DFT results

Compound  Space group  System  Theory  Result  experiment
CdS  P6$_{3}$mc, hexagonal  P = 1.5 GPa  r²SCAN  calculated direct band gap 1.571 eV  CdS (sphalerite, F-43m) at ambient pressure: band gap = 2.42 eV (298 K)
ordered Na$_{0.4}$Li$_{0.6}$F  I4/mmm, tetragonal  -  PBE  calculated E$_{gap}$ 6.75 eV  -
B1 CaSe  -  -  B3PW91  calculated direct band gap 4.481 eV  smallest direct gap = 4.9 eV (at an unstated temperature)
BaScBO3F2  P-62c  -  r²SCAN  V/N 13.0 Å³/atom  -